Computed values

We ran DFT (PBEsol) on zinc and titanium co-doped Al0.67Sc0.33N, rocksalt phase, at 2.08% and 2.08% of the cation sites, respectively (stress-free, one quasi-random Al30Sc16TiZnN48 cell) (remark: not checked against measurements) and found that its a-axis lattice parameter is 4.220 Å.
When Ruddlesden-Popper-type Ba4Ti3O10 ((001) film at +2% biaxial strain, space group Fmm2, the ideal Ruddlesden-Popper cell's axes a ≤ b) is calculated with r2SCAN+rVV10 (remark: not checked against measurements), the cell length a is 4.095 Å, the cell length b is 4.095 Å, the lattice constant c is 28.712 Å, the V per formula unit is 240.76 Å^3 and the average bond angle at the anions bridging octahedra is 171.9 deg.
We ran r2SCAN+rVV10 on a (110)-oriented rock-salt MgO/ZnO superlattice (3 and 1 cation planes in turn, stress-free, space group Pmmm, pseudocubic axes a ≤ b) (remark: not checked against measurements) and found that its cell length a is 4.208 Å, its cell length b is 4.208 Å, its lattice constant c is 4.204 Å, its V per formula unit is 18.61 Å^3 and its maximum deviation from 90° of the angles between lattice vectors is 0.1 deg.
We ran DFT-LDA on (Mg, Ti) co-doped layered hexagonal GaN with 16.7% Mg and 16.7% Ti on the cation sites, layers held flat (clamped to the wurtzite phase's (0001) plane at +2% biaxial strain, one quasi-random Ga32Mg8Ti8N48 cell) (remark: not checked against measurements) and found that its a-axis lattice parameter is 3.267 Å and its c is 4.616 Å.
When yttrium-doped wurtzite ZnO (4.17% of the cation sites) with 2.08% compensating cation vacancies (stress-free, one quasi-random Zn45Y2O48 cell) is calculated with DFT-LDA (remark: not checked against measurements), the a-axis lattice parameter is 3.204 Å and the c is 5.137 Å.
We ran r2SCAN+rVV10 on zinc blende GaN with Mg on 12.5% of the cation sites and Sn on 12.5% of the cation sites (stress-free, one quasi-random Ga36Mg6Sn6N48 cell) (remark: not checked against measurements) and found that its a-axis lattice parameter is 4.568 Å.
We ran r2SCAN+rVV10 on a (111) superlattice of rock-salt MgO and CaO (3 and 1 cation planes in turn, stress-free, space group R-3m, pseudocubic axes a ≤ b ≤ c) (remark: not checked against measurements) and found that its cell length a is 4.342 Å, its cell length b is 4.342 Å, its lattice constant c is 4.342 Å, its V per formula unit is 20.47 Å^3 and its maximum deviation from 90° of the angles between lattice vectors is 0.2 deg.
We ran r2SCAN+rVV10 on cubic zinc-blende BeO with 4.17% of the cations substituted by Mg (stress-free, one quasi-random Be46Mg2O48 cell) (remark: not checked against measurements) and found that its a-axis lattice parameter is 3.824 Å.
We ran DFT (PBEsol) on perovskite SrZrO3 with 1 Sc_Zr and 1 Ta_Zr substitutions in 8 formula units (lowest arrangement found, stress-free, space group P-1, pseudocubic axes a ≤ b ≤ c) (remark: not checked against measurements) and found that its cell length a is 4.068 Å, its cell length b is 4.073 Å, its lattice constant c is 4.075 Å, its V per formula unit is 67.51 Å^3, its average bond angle at the anions bridging octahedra is 156.2 deg and its maximum deviation from 90° of the angles between lattice vectors is 0.5 deg.
We ran HSE06 hybrid DFT on polar o-ZrO2 with 6.25% of the cations replaced by Tm and 1.56% of the O sites left vacant as compensation (stress-free, one quasi-random Zr30Tm2O63 cell) (remark: not checked against measurements) and found that its a-axis lattice parameter is 5.276 Å, its b-axis length is 5.071 Å and its c is 5.109 Å.
We ran DFT-LDA on polar o-Hf0.25Zr0.75O2 with 12.5% of the cations replaced by Ga and 3.12% of the O sites left vacant as compensation (stress-free, one quasi-random Zr21Hf7Ga4O62 cell) (remark: not checked against measurements; the polar phase is strongly distorted) and found that its a-axis lattice parameter is 5.195 Å, its b-axis length is 4.987 Å and its c is 5.022 Å.
We ran DFT-LDA on beryllium and zirconium co-doped AlN, rocksalt phase, at 25% and 25% of the cation sites, respectively (stress-free, one quasi-random Al24Be12Zr12N48 cell) (remark: not checked against measurements) and found that its a-axis lattice parameter is 4.197 Å.
We ran r2SCAN meta-GGA on orthorhombic LuAlSi (space group Cmcm) and found that its a-axis length is 3.9441 Å, its b-axis length is 9.9928 Å and its lattice constant c is 5.5839 Å. In experiments on it, a = 3.961, b = 10.047, c = 5.61 Å (295 K, XRD, on the paper's own axes).
When Zn0.67Mg0.33O in the flat-layer P6_3/mmc-type hexagonal structure (planarity imposed), cation sites 8.33% occupied by In and 4.17% vacant for charge neutrality (stress-free, one quasi-random Zn26Mg16In4O48 cell) is calculated with r2SCAN+rVV10 (remark: not checked against measurements), the a-axis lattice parameter is 3.474 Å and the c is 4.351 Å.
We ran r2SCAN+rVV10 on perovskite SrZrO3 with 1 Si for Zr in 8 formula units (stress-free, space group R-3, pseudocubic axes a ≤ b ≤ c) (remark: not checked against measurements) and found that its cell length a is 4.047 Å, its cell length b is 4.047 Å, its lattice constant c is 4.047 Å, its V per formula unit is 66.26 Å^3, its average bond angle at the anions bridging octahedra is 160.5 deg and its maximum deviation from 90° of the angles between lattice vectors is 0.1 deg.
We ran DFT-LDA on rock salt AlN with In on 4.17% of the cation sites and Lu on 4.17% of the cation sites (stress-free, one quasi-random Al44In2Lu2N48 cell) (remark: not checked against measurements) and found that its a-axis lattice parameter is 4.081 Å.
We ran DFT (PBEsol) on a TiO2/HfO2 superlattice (rutile phase, (100) stacking) (7 and 1 cation planes in turn, stress-free, space group P2, the ideal rutile cell's axes) (remark: not checked against measurements; the rutile cell can't hold a distortion that may lower it) and found that its cell length a is 4.623 Å, its cell length b is 4.617 Å, its lattice constant c is 2.986 Å, its V per formula unit is 31.87 Å^3 and its maximum deviation from 90° of the angles between lattice vectors is 0.1 deg.
When (Zn, Zr) co-doped layered hexagonal Al0.75Sc0.25N with 4.17% Zn and 4.17% Zr on the cation sites, layers held flat (stress-free, one quasi-random Al32Sc12Zr2Zn2N48 cell) is calculated with DFT (PBEsol) (remark: not checked against measurements), the a-axis lattice parameter is 3.425 Å and the c is 4.290 Å.
We ran r2SCAN+rVV10 on layered hexagonal (held flat) GaN with Li on 16.7% of the cation sites and Ta on 16.7% of the cation sites (stress-free, one quasi-random Ga32Li8Ta8N48 cell) (remark: not checked against measurements) and found that its a-axis lattice parameter is 3.383 Å and its c is 4.570 Å.
When sphalerite-structure GaN:(Mg,Mo) with 6.25 at.% Mg and 2.08 at.% Mo relative to all cations (stress-free, one quasi-random Ga44Mg3MoN48 cell) is calculated with DFT-LDA (remark: not checked against measurements), the a-axis lattice parameter is 4.475 Å.
We ran HSE06 hybrid DFT on Y–Ce co-doped polar o-phase HfO2 (Pca2_1) with Y on 6.25% and Ce on 3.12% of cation sites, compensated by vacancies on 1.56% of O sites (stress-free, one quasi-random Hf29Y2CeO63 cell) (remark: not checked against measurements) and found that its a-axis lattice parameter is 5.263 Å, its b-axis length is 5.063 Å and its c is 5.101 Å.
We ran r2SCAN+rVV10 on strontium and titanium co-doped AlN, rocksalt phase, at 8.33% and 8.33% of the cation sites, respectively (stress-free, one quasi-random Al40Sr4Ti4N48 cell) (remark: not checked against measurements) and found that its a-axis lattice parameter is 4.190 Å.
We ran DFT-LDA on polar orthorhombic (Pca21) ZrO2 with Sn on 6.25% of the cation sites ((111) film at 0% biaxial strain, one quasi-random Zr30Sn2O64 cell) (remark: not checked against measurements) and found that its a-axis lattice parameter is 5.219 Å, its b-axis length is 5.011 Å and its c is 5.029 Å.
We ran r2SCAN+rVV10 on wurtzite ZnS with Ca on 41.7% of the cation sites (stress-free, one quasi-random Zn28Ca20S48 cell) (remark: not checked against measurements) and found that its a-axis lattice parameter is 4.163 Å and its c is 6.121 Å.